potassium tetrafluoromanganate(III) (P21/c, no. 14) was studied in r2SCAN meta-GGA, where its atomic volume equals 14.3 Å³/atom. Within r2SCAN+rVV10, Mg2TeSe (R3m, no. 160) is found to have an atomic volume of 29.6 Å³/atom. Fe2Ba3O6 (R-3c, no. 167) was studied in r2SCAN+U, where its atomic volume equals 18.4 Å³/atom. Within r2SCANh, SnZn12Mg3Se16 (Cm, no. 8) (no spin) is found to have an atomic volume of 24.0 Å³/atom. Ta4H3Se2S6 (P-6m2, no. 187) was studied in r2SCAN meta-GGA, where its atomic volume equals 17.4 Å³/atom. ZrMn7Li16Te8O48 (R3, no. 146) was studied in r2SCAN+U, where its atomic volume equals 9.6 Å³/atom. Within r2SCAN+rVV10, scandium monogermanide (Cmcm, no. 63) is found to have an atomic volume of 18.9 Å³/atom. perovskite calcium zirconium sulfide (Pnma, no. 62) was studied in HSE06 hybrid DFT, where its atomic volume equals 22.2 Å³/atom. Within r2SCAN meta-GGA, Ta2SiAs3 (P-4m2) is found to have an atomic volume of 16.8 Å³/atom. Within r2SCAN+rVV10, Bi8Se3 (R-3m, no. 166) is found to have an atomic volume of 32.3 Å³/atom. Rb2LiSbCl6 (Fm-3m) was studied in r2SCAN+rVV10, where its atomic volume equals 27.2 Å³/atom. Within DFT-LDA, MgGa2GeN4 (I-42m) is found to have an atomic volume of 11.2 Å³/atom. Al8Fe4Th (I4/mmm, no. 139) was studied in r2SCAN meta-GGA, where its atomic volume equals 15.1 Å³/atom. Within r2SCAN meta-GGA, Ti3W13 (Pm-3m) is found to have an atomic volume of 15.8 Å³/atom. TiBa3O5 (I4/mcm, no. 140) was studied in r2SCAN+rVV10, where its atomic volume equals 17.4 Å³/atom. Within DFT (PBEsol), Zn4Pd4La3 (Immm, no. 71) is found to have an atomic volume of 19.8 Å³/atom. Within r2SCAN+rVV10, CsAsSe3 (P21, no. 4) is found to have an atomic volume of 33.3 Å³/atom. Within r2SCAN meta-GGA, CaMg6Zn2 (P4/mmm) is found to have an atomic volume of 22.5 Å³/atom. Within r2SCAN meta-GGA, SrB2S4 (P21/c) is found to have an atomic volume of 19.0 Å³/atom. When it is measured, the volume is 18.67 Å³/atom (diffraction). Within r2SCAN meta-GGA, Pd2MgCa2 (Immm, no. 71) is found to have an atomic volume of 22.6 Å³/atom. Within r2SCAN meta-GGA, G-phase Al16Co7Hf6 (no spin) is found to have an atomic volume of 14.5 Å³/atom. Within r2SCAN meta-GGA, NiLaGe2 (Cmcm, no. 63) is found to have an atomic volume of 19.3 Å³/atom. In2CdGeN4 (Pmn21, no. 31) was studied in r2SCAN meta-GGA, where its atomic volume equals 14.4 Å³/atom. Sn2Pd3Ba (P6mm, no. 183) was studied in r2SCAN meta-GGA, where its atomic volume equals 22.6 Å³/atom.